Compound  Space group  Case  Theory  Remark  Result  measured
GeSiO4  P21212  -  rigid-ion Morse (force field)  -  mean atomic volume 8.9 A^3/atom  -
Al2GaPAs2  P3m1  (11-20) slab, 5.9-Å-thick slab  DFT (LDA)  -  electron affinity χ 5.16 eV  -
ferroelectric NbLiO3  -  (11-20) slab, 10.3-Å-thick slab  DFT (LDA)  -  electron affinity χ 4.20 eV  NbLiO3 (R3c): electron affinity 1.5 eV
Ga2B2SbP3  Fmm2  -  PET-OMat-S (machine-learned potential)  -  polycrystalline shear modulus in the Voigt-Reuss-Hill approximation 57.48 GPa; Hill Young's modulus EH 143.5 GPa; maximum zone-centre vibrational frequency of the computational cell 635.3 cm^-1; energy relative to the composition-weighted average of GaBP2 and GaBSb2 in their P-4m2 forms 46.64 meV/atom; Poisson's ratio (Voigt–Reuss–Hill average) 0.249; Vickers hardness HV from an empirical formula 8.680 GPa  -
Zn2MgCd3O6  P31m  (10-10) slab, 5.1-Å-thick slab  r2SCAN+D4  -  ionization energy 6.00 eV  -
BiTlNa6  R-3m  v_{Tl}× center, relative to the pure elements, supercell of 32 atoms  DFT (LDA)  doubtful: it includes the strain energy of another functional's geometry  defect formation enthalpy ΔHf 0.57 eV  -
BiSbSeTe2  P2/m  -  r2SCAN+D3(BJ)  -  formation energy -0.27 eV per atom  -
rhombohedral Sb  R-3m  (0001) slab, 7.3-Å-thick slab  PW91  -  density of states within about 0.2 eV of the Fermi energy 0.095 states/eV per atom  -
hcp Al  -  N_{i}× center, -2.4% biaxial strain in the (0001) plane, 36-atom supercell  DFT (PBE)  -  density of states within about 0.4 eV of the Fermi energy 0.394 states/eV per atom  -
WS2  P63/mmc  two-dimensional crystal, 2-layer stack  DFT (LDA)  -  computed band gap 1.29 eV  WS2 (2H monolayer, P63/mmc): optical gap 2.04 eV (monolayer, film, 280 K, photoluminescence)
zinc blende BN  -  (1 1 0) slab, 11.5-Å-thick slab  HSE06@PBE  -  computed band gap 3.96 eV  bulk BN (zincblende, F-43m): band gap 6.4 eV (300 K, indirect)
Ge5Si  Cm  v_{Ge}× center (next to 3 Ge and 1 Si), 30-atom host supercell, Si-rich regime  PET-OMat-S (machine-learned potential)  -  defect formation enthalpy ΔHf 2.68 eV  -
alpha-Al2O3  R-3c  neutral Al vacancy, 40-atom cell, O-rich  DFT (PBE)  -  defect formation enthalpy ΔHf 4.11 eV  -
AuRb  Pm-3m  (1 1 0) slab, 8.9-Å-thick slab  TPSS  -  computed lowest direct band-gap energy E_dir 1.217 eV  -
CuNiCo  I4mm  -  DFT (PBE)  without LO-TO splitting  highest optical phonon frequency at Γ 261 cm^-1  -
TaTiCN  R3m  -  DFT (PBEsol)  -  mean atomic volume 10.2 A^3/atom  -